DFT results

Calculations on cubic gadolinium pyrogermanate with PBE+U yield a formation energy per atom of -2.98 eV per atom. Calculations on Pd2CoNiGe2 (P-6m2) with r²SCAN (remark: doubtful: it includes the strain energy of another functional's geometry) yield a formation energy per atom of -0.19 eV per atom. Calculations on Sn2SiGe3 (P3m1, No. 156) with PET-MAD-S 1.6 (machine-learned potential) yield a formation energy per atom of 0.08 eV per atom. Calculations on PdPtNi2 (R-3m, No. 166) with PET-OMat-S (machine-learned potential) yield a formation energy per atom of 0.00 eV per atom. With GGA-PBEsol, we obtain for CdPbSeTe (R3m, No. 160) a formation energy per atom of -0.29 eV per atom. With LDA, we obtain for RuPd (Pm-3m, No. 221) (remark: doubtful: it includes the strain energy of another functional's geometry) a formation energy per atom of 0.54 eV per atom. With PET-OMat-S (machine-learned potential), we obtain for GaSb (I-4m2) a formation energy per atom of 0.03 eV per atom. As measured, GaSb (F-43m) has a formation enthalpy of -41.9 kJ/mol. Calculations on Sn5Se4Te (I-4m2, No. 119) with GGA-PBEsol yield a formation energy per atom of -0.21 eV per atom. Calculations on SnGeO4 (Pmn2_1, No. 31) with MACE-MPA-0+D3(BJ) (machine-learned potential) yield a formation energy per atom of -1.87 eV per atom. With PBEsol+D3(BJ)-ATM, we obtain for Ca2H3PO6 (P-62m) (remark: doubtful: it includes the strain energy of another functional's geometry) a formation energy per atom of -2.06 eV per atom. With PET-OMat-S (machine-learned potential), we obtain for alpha-germanium nitride a formation energy per atom of -0.11 eV per atom. Measurements on Ge3N4 (phase not stated) find a formation enthalpy of -15.7 kcal/mol (298 K). Calculations on YIn2GaO6 (R3, No. 146) with GGA-PBEsol yield a formation energy per atom of -2.20 eV per atom. With LDA, we obtain for Pt2SSe3 (P3m1) a formation energy per atom of -0.45 eV per atom. Calculations on Nd2Fe12Ga5 (R-3m, No. 166) with GGA-PBE yield a formation energy per atom of -0.06 eV per atom. With MACE-MPA-0 (machine-learned potential), we obtain for Ba2LaAu3O7 (Pmmm, No. 47) a formation energy per atom of -1.63 eV per atom. With PET-MAD-S 1.6 (machine-learned potential), we obtain for PbSn4S2Te3 (I4mm) a formation energy per atom of -0.34 eV per atom. With GGA-PBEsol, we obtain for Mg7HgSe6Te2 (Amm2) a formation energy per atom of -0.98 eV per atom. Calculations on Hf3P2S3 (P-62m, No. 189) with PET-MAD-S 1.6 (machine-learned potential) yield a formation energy per atom of -1.32 eV per atom. With GGA-PBE, we obtain for MnNiZnSn (P4mm, No. 99) a formation energy per atom of 0.04 eV per atom. With GGA-PBEsol, we obtain for LiLaAg2 (P4/mmm, No. 123) a formation energy per atom of -0.10 eV per atom. With GGA-PBEsol, we obtain for LiFeNO4 (Pnma, No. 62) (remark: not the ground state) a formation energy per atom of -0.80 eV per atom. Calculations on PdPt2Ni (Pmmm) with GGA-PBE yield a formation energy per atom of -0.04 eV per atom. Calculations on Ta2S5 (Pmm2) with GGA-PBEsol yield a formation energy per atom of -0.64 eV per atom. Calculations on HfRuNiSi2 (I-4m2, No. 119) with SCAN (remark: doubtful: it includes the strain energy of another functional's geometry) yield a formation energy per atom of -0.75 eV per atom.